MgZnSi2P4O16 (C2/m) was studied in SevenNet-0 (machine-learned potential), where its K$_0$ equals 85 GPa.
Within r²SCAN, Cs$_5$AuO$_2$Se (P4/mmm) is found to have an optical reflectivity at a wavelength of 589 nm of 12.31 %, a real part of the complex refractive index at 589 nm of 2.079, an Im(ñ) at 589 nm of 0.050, a real part of the complex refractive index at 193 nm of 1.522 and an Im(ñ) at 193 nm of 0.956.
Within vdW-DF-cx, C$_7$Cl$_9$N (Fdd2) (remark: doubtful) is found to have an electron effective mass m* of 4.55 m_0.
NbGeAs (P4/nmm) was studied in HSE, where its volume equals 16.7 Å³/atom.
the barium vanadium nickel arsenide BaVNiAs$_2$ (I$\bar{4}$m2) (spins up-up-down) was studied in SOGGA, where its electronic density of states near the Fermi level (within about 0.4 eV) equals 0.584 states/eV per atom, its spin polarization P close to the Fermi level equals 13.14 %, its largest on-site spin moment equals 1.113 Bohr magnetons and its energy with respect to the calculation started from parallel spins equals 4.588 meV per V atom.
Within optB88-vdW, the titanium palladium silicide TiPdSi (P6$_3$mc) is found to have a formation energy from the elements of -0.68 eV atom⁻¹.
Within HISS, the lead hafnium zirconium oxide Pb$_2$HfZrO$_6$ (Fm$\bar{3}$m) is found to have an electron effective mass m* of 0.29 m_0.
Within AM05, MgAuF5 (P-1) is found to have a volume of 13.6 Å³/atom.
Within HSE, intermetallic VCrPt$_6$ (P4/mmm) (+1.5% biaxial strain in the (001) plane, other dimensions held) is found to have an electronic density of states near the Fermi level (within about 0.2 eV) of 0.494 states/eV per atom, a spin polarization P close to the Fermi level of 37.64 %, a largest on-site spin moment of 3.577 Bohr magnetons, an E$_{strain}$ of 9.034 meV/atom and an average in-plane normal stress (+ tensile, − compressive) of 6.518 GPa.
Sc$_4$Te$_3$Se (Cmmm) (+1.2% uniaxial strain along [100]) was studied in GGA-PBEsol, where its theoretical E$_g$ equals 0.00 eV.
In experiments on CClN (Pmmn), the volume is 21.63 Å³/atom (diffraction). CClN (Pmmn) was studied in rev-vdW-DF2, where its volume equals 19.5 Å³/atom.
CO2 (R-3m) (at 1.5 GPa) was studied in DD-PBE0, where its theoretical E$_g$ equals 11.75 eV.
Within HSE06+D3(BJ), GeH$_3$BCl$_5$PSi (P2$_1$/m) (at 1 GPa) is found to have an electron effective mass m* of 1.74 m_0.
In experiments on Ca2Nb2O7 (P21), the refractive index is 1.97 (single crystal, least principal value). layered perovskite Ca$_2$Nb$_2$O$_7$ (P2$_1$) was studied in r2SCAN+D3(BJ)-ATM, where its lowest zone-center optical phonon frequency (negative if imaginary) equals 62.54 1/cm, its direction-averaged optical dielectric constant equals 4.477 and its direction-averaged n(0) equals 2.116.
Within DFT-LDA, MoSn3Te8 (P3m1) (remark: doubtful: it includes the strain energy of another functional's geometry) is found to have a formation energy from the elements of 0.00 eV atom⁻¹.
Cd$_5$OTe$_4$ (I$\bar{4}$m2) (at 1.5 GPa) was studied in GGA-PBEsol, where its volume equals 28.5 Å³/atom.